Q: What does GAM give for a freestanding sheet of trigonal InSiTe3 (space group P-31m, No. 162) (2-layer slab)?
A: The ionization potential is 5.0 eV.

Q: What does PBEsol give for orthorhombic SnCaBa(0 0 1) (space group Pnma, No. 62) (film 9.6 angstroms in thickness)?
A: The ionization potential is 2.4 eV.

Task: estimate the PBEsol result for rhombohedral AlBN2(11-20) (space group R3m, No. 160) (film 7.1 angstroms in thickness).
Answer: ionization potential 4.9 eV

Task: estimate the MS-B86bl result for monoclinic Cu2Y2O5(0 1 0) (space group C2/m, No. 12) (film 5.8 angstroms in thickness).
Answer: ionization potential 4.0 eV

Task: estimate the PBEsol result for rhombohedral Zn3HgCdTe5(11-20) (space group R3m, No. 160) (film 4.4 angstroms in thickness).
Answer: ionization potential 5.3 eV

Q: What does r2SCAN give for a freestanding sheet of ZrSSe (remark: doubtful)?
A: The ionization potential is 6.0 eV.

Q: What does HSEsol give for orthorhombic TaAgRb2S4(0 1 0) (space group Fddd, No. 70) (film 13.5 angstroms in thickness)?
A: The ionization potential is 5.5 eV.

Task: estimate the HSE06 result for monoclinic AgSbS2(0 0 1) (space group P2/c, No. 13) (film 16.2 angstroms in thickness).
Answer: ionization potential 5.4 eV

Q: What does r2SCAN+D3(BJ) give for a freestanding sheet of Bi2SSeI2 (remark: doubtful)?
A: The ionization potential is 6.4 eV.

Task: estimate the HSE06 result for orthorhombic AgNaN2O4(1 0 0) (space group Fdd2, No. 43) (film 5.8 angstroms in thickness) (remark: doubtful: the cells may differ in a second way, such as a distortion that only some of them made, so their differences needn't come from the stated change).
Answer: ionization potential 6.9 eV

Q: What does vdW-DF-cx give for orthorhombic ZnCdO2(1 0 0) (space group Pna21, No. 33) (film 14.7 angstroms in thickness)?
A: The ionization potential is 5.5 eV.

In experiments on CdSe (P63mc), the ionisation energy is 6.6 eV (photoemission threshold).
Task: estimate the HISS result for tetragonal CdSe(0 0 1) (space group P42/mnm, No. 136) (film 8.6 angstroms in thickness).
Answer: ionization potential 6.6 eV

Task: estimate the LAK result for the (001) surface of NaGaAs (space group C2/m) (7.1 Å film).
Answer: ionization potential 3.2 eV

Q: What does r2SCAN+rVV10 give for a freestanding sheet of hexagonal BN (5-layer slab)?
A: The ionization potential is 6.1 eV.

Q: What does HSEsol give for monoclinic Sc4GeO8(1 0 0) (space group C2/m, No. 12) (film 15.1 angstroms in thickness)?
A: The ionization potential is 9.0 eV.

Task: estimate the LDA result for a sheet of W2SnS4Se2 (space group Cm) (2 layers) (remark: doubtful).
Answer: ionization potential 5.7 eV

Task: estimate the PBEsol result for orthorhombic Cu2TlKCl4(0 1 0) (space group I222, No. 23) (film 7.4 angstroms in thickness) (remark: doubtful: the cells may differ in a second way, such as a distortion that only some of them made, so their differences needn't come from the stated change).
Answer: ionization potential 6.1 eV

Task: estimate the HISS result for monoclinic GaNa4I5(0 1 0) (space group C2/m, No. 12) (film 9.1 angstroms in thickness).
Answer: ionization potential 6.0 eV

Task: estimate the HISS result for monoclinic BiBa2SbO6(0 1 0) (film 12.0 angstroms in thickness).
Answer: ionization potential 5.9 eV

Task: estimate the HSE06 result for rhombohedral AlIn4As3Sb2(11-20) (space group R3m, No. 160) (film 6.5 angstroms in thickness).
Answer: ionization potential 5.2 eV

Task: estimate the HSE06 result for rhombohedral PbMgSe2(11-20) (space group R3m, No. 160) (film 10.0 angstroms in thickness).
Answer: ionization potential 5.2 eV

Task: estimate the PBEsol result for tetragonal Zn2GeTe4(1 0 1) (space group I-42m, No. 121) (film 16.0 angstroms in thickness).
Answer: ionization potential 5.1 eV

Task: estimate the HSE06 result for rhombohedral Al2Ga3PSb4(11-20) (space group R3m, No. 160) (film 6.4 angstroms in thickness).
Answer: ionization potential 5.3 eV

Q: What does r2SCAN give for monoclinic BiSb3Se6(1 0 0) (space group P21/m, No. 11) (film 11.4 angstroms in thickness)?
A: The ionization potential is 5.2 eV.

Q: What does EV93 give for a freestanding sheet of trigonal IrSF (space group P3m1, No. 156) (2-layer slab) (remark: doubtful)?
A: The ionization potential is 4.6 eV.

Task: estimate the LDA result for the (100) surface of In6P5As (space group C2) (18.8 Å film).
Answer: ionization potential 5.2 eV

Q: What does PBEsol give for a (11-20) surface slab of BeRb4P2 (~9 Å thick, indexed on the ordered crystal's axes)?
A: The ionization potential is 2.6 eV.

Task: estimate the HSE06 result for a Se atom occupying a S lattice site (SeS) in a sheet of YSI (1 out of 12).
Answer: ionization potential 7.3 eV

Task: estimate the HSE12s result for a neutral vacant Zr site (VZr) in a sheet of SnZrS4 (36 atoms per supercell) (remark: doubtful).
Answer: ionization potential 7.1 eV

Task: estimate the PBEsol result for trigonal FeRbO6I(11-20) (space group P312, No. 149) (film 7.5 angstroms in thickness).
Answer: ionization potential 6.5 eV

Q: What does HSE06 give for trigonal NiPt2Ti3Si3(11-20) (space group P3m1, No. 156) (film 4.1 angstroms in thickness)?
A: The ionization potential is 4.1 eV.

Task: estimate the HSE12s result for hexagonal MnFrBr3(10-10) (space group P63/mmc, No. 194) (film 13.2 angstroms in thickness) (remark: not the ground state).
Answer: ionization potential 6.2 eV